Ti4Mn3Rh in No. 123, -4.5% uniaxial deformation along [110]; r²SCAN (remark: doubtful: the average over energy may be far from the value at the Fermi level itself, and can even change the other way); density of electronic states g(E) within roughly 0.2 eV on either side of the Fermi level 0.796 states/eV per atom
TiIrCu4 in No. 216, -1.2% (001) biaxial strain; GGA-PBEsol; density of electronic states g(E) within roughly 0.2 eV on either side of the Fermi level 0.772 states/eV per atom; ΔE vs. the undeformed cell 3.914 meV/atom; mean in-plane stress σ∥ (positive = tensile) -4.382 GPa
Ta2WGe2 in No. 127, -1.5% (001) biaxial strain; DFT-LDA; density of electronic states g(E) within roughly 0.2 eV on either side of the Fermi level 0.519 states/eV per atom; ΔE vs. the undeformed cell 7.857 meV/atom; mean in-plane stress σ∥ (positive = tensile) -5.507 GPa
Nb2MoTe6 in No. 12; rev-vdW-DF2 (remark: doubtful); density of electronic states g(E) within roughly 0.2 eV on either side of the Fermi level 0.359 states/eV per atom
Bi2RuTiO6 in No. 12, at a pressure of 16 GPa; GGA-PBEsol; density of electronic states g(E) within roughly 0.2 eV on either side of the Fermi level 0.356 states/eV per atom
Mn3Sn in No. 223; PBEsol+SOC (remark: not the ground state); density of electronic states g(E) within roughly 0.2 eV on either side of the Fermi level 0.900 states/eV per atom; maximum site-projected spin moment 3.386 Bohr magnetons; magnitude of the largest atomic orbital magnetic moment 0.012 Bohr magnetons [experiment: Mn3Sn (P63/mmc): ordered moment 3 μB (for Mn, by neutron diffraction)]
In3S4 in No. 215; revTPSS; density of electronic states g(E) within roughly 0.2 eV on either side of the Fermi level 0.332 states/eV per atom
Mn3Fe2Co2 in No. 160; optPBE-vdW; density of electronic states g(E) within roughly 0.2 eV on either side of the Fermi level 1.525 states/eV per atom
V3SeS in No. 63; BEEF-vdW (remark: doubtful); density of electronic states g(E) within roughly 0.2 eV on either side of the Fermi level 0.697 states/eV per atom
Ti5Co4Ag in No. 123, lattice fixed to that of Ti5Co4Cu; GGA-PBEsol; density of electronic states g(E) within roughly 0.2 eV on either side of the Fermi level 1.264 states/eV per atom
Pd2Ni2GeSi in No. 99; GGA-PBEsol; density of electronic states g(E) within roughly 0.2 eV on either side of the Fermi level 0.153 states/eV per atom
Mo2InC in No. 160; GGA-PBEsol; density of electronic states g(E) within roughly 0.2 eV on either side of the Fermi level 0.580 states/eV per atom; average Fermi velocity 4.459 10⁵ m/s
NbZrVS6 in P3m1; r2SCAN+rVV10; density of electronic states g(E) within roughly 0.2 eV on either side of the Fermi level 0.396 states/eV per atom; degree of spin polarisation around EF 41.86 %; maximum site-projected spin moment 1.306 Bohr magnetons
PdNb2S6 in No. 12, at a pressure of 1.5 GPa; optB88-vdW; density of electronic states g(E) within roughly 0.2 eV on either side of the Fermi level 0.170 states/eV per atom
Mn3AsCl2Br in No. 6, -1.5% biaxial strain parallel to (010), zero out-of-plane strain; GGA-PBEsol; density of electronic states g(E) within roughly 0.2 eV on either side of the Fermi level 0.653 states/eV per atom; degree of spin polarisation around EF -87.84 %; maximum site-projected spin moment 4.296 Bohr magnetons
Ti5Mo4 in P-3m1; HSE; density of electronic states g(E) within roughly 0.2 eV on either side of the Fermi level 0.780 states/eV per atom